How well do first-principles methods describe pyrochlore Bi2Rh2O7?

### Lattice constant a
| source | value | notes |
|---|---|---|
| expt. | 10.276 Å | 295 K, neutron powder diffraction |
| r²SCAN | 10.29 Å | calculated |